Calculated properties

AlTaO4 (F-43m), on the lattice of GaTaO4 by DSH -> calculated band gap E_g 9.46 eV
LiRbTe (F-43m) by RS-DDH -> calculated band gap E_g 3.48 eV
GaAs, +1.5% uniaxial strain along [001] by r²SCANh -> calculated band gap E_g 1.35 eV; vs measured: unstrained GaAs (F-43m): band gap = 1.42 eV (300 K, bulk)
BaSrPd₄Sn₄ (#2) by LDA -> calculated band gap E_g 0.00 eV
Sr₂TeI₂ (#164), +1% biaxial strain in the (0001) plane by B1WC -> calculated band gap E_g 3.65 eV
Sr₂Mg₂Au₂Si₃Ge (#5) by r²SCAN -> calculated band gap E_g 0.00 eV
Al7P3As3Sb (R3m) by GW (G0W0@r²SCAN) -> calculated band gap E_g 1.02 eV
IrCoNi₂Si₂ (#99) by HSE06 -> calculated band gap E_g 0.00 eV
K₂HgSnSe₄ (#121) by HSE06 -> calculated band gap E_g 2.43 eV; vs measured: K2HgSnSe4 (tetragonal): band gap = 2.01 eV
Be4SeO7 (F-43m) by PBEsol+D3 -> calculated band gap E_g 0.00 eV
InGaAl₂Sb₄ (#156) by HISS -> calculated band gap E_g 0.83 eV
RuGa2 (Fddd) by HSE06 -> calculated band gap E_g 0.57 eV; vs measured: optical gap = 0.85 eV (298 K)
wurtzite CdTe (P63mc), +0.5% uniaxial strain along [0001] by HSE06 -> calculated band gap E_g 1.52 eV; vs measured: CdTe (wurtzite, P63mc): band gap = 1.53 eV (nanostructure, micro-photoluminescence)
27R-SiC (R3m), -1.5% uniaxial strain along [1-100] by r²SCAN0 -> calculated band gap E_g 3.75 eV; vs measured: unstrained SiC (α (hexagonal), P63mc): band gap = 3.0 eV
rhombohedral Al4C3 (R-3m), -4.5% uniaxial strain along [1-100] by optB88-vdW -> calculated band gap E_g 0.82 eV; vs measured: unstrained Al4C3 (R-3m): band gap = 2.3 eV (single crystal, optical absorption)
ScNb₃ (#194) by HSE06 -> calculated band gap E_g 0.00 eV
Zr₂PdBi₃ (#115) by HISS -> calculated band gap E_g 0.00 eV
TiNi₂ (#227), +0.8% uniaxial strain along [001] by r²SCAN -> calculated band gap E_g 0.00 eV
Sc3In3AlGaN8 (P2/m) by LDA -> calculated band gap E_g 1.38 eV
CuP2 (P21/c) by HSE06 -> calculated band gap E_g 1.55 eV; vs measured: band gap = 1.51 eV (optical absorption edge at room temperature)
Sn₅Ge₄C₃ (#156) by LDA -> calculated band gap E_g 0.00 eV
Mn4InAl (Cmmm) by HSE06 (remark: doubtful: it relaxed to a cell whose proportions differ from the given one's by over 8%) -> calculated band gap E_g 0.00 eV
chalcopyrite ZnSiP2 (I-42d) by WC -> calculated band gap E_g 1.17 eV; vs measured: band gap = 2.1 eV (chalcopyrite)
ordered Sc₀.₇₅In₀.₂₅N (#59) by TASK -> calculated band gap E_g 1.44 eV
Hf₂Zn₂Sn (#65) by r²SCAN+rVV10+SOC -> calculated band gap E_g 0.00 eV
In₇As₅Sb₂ (#119) by CAM-B3LYP (remark: doubtful: the k-mesh, or the interpolation on it, may be too coarse) -> calculated band gap E_g 3.35 eV
ordered AlP₀.₂₅As₀.₇₅ (#115) by PBE0 -> calculated band gap E_g 2.83 eV
Ba3Be3AsP2H3 (R3) by HISS+SOC -> calculated band gap E_g 2.32 eV
Ga₂Se₂Te (#109), -3% uniaxial strain along [001] by HSE06 -> calculated band gap E_g 2.62 eV
InGa3AsP3 (R3m) by HSE06 -> calculated band gap E_g 1.61 eV
Li₂PtO₃ (#12), +2.25% uniaxial strain along [100] by r²SCAN -> calculated band gap E_g 2.40 eV; vs measured: unstrained Li2PtO3 (C2/m): band gap = 2.3 eV (UV-visible reflectance)
La₅YSc₂O₁₂ (#1) by DD-RSH-CAM -> calculated band gap E_g 6.97 eV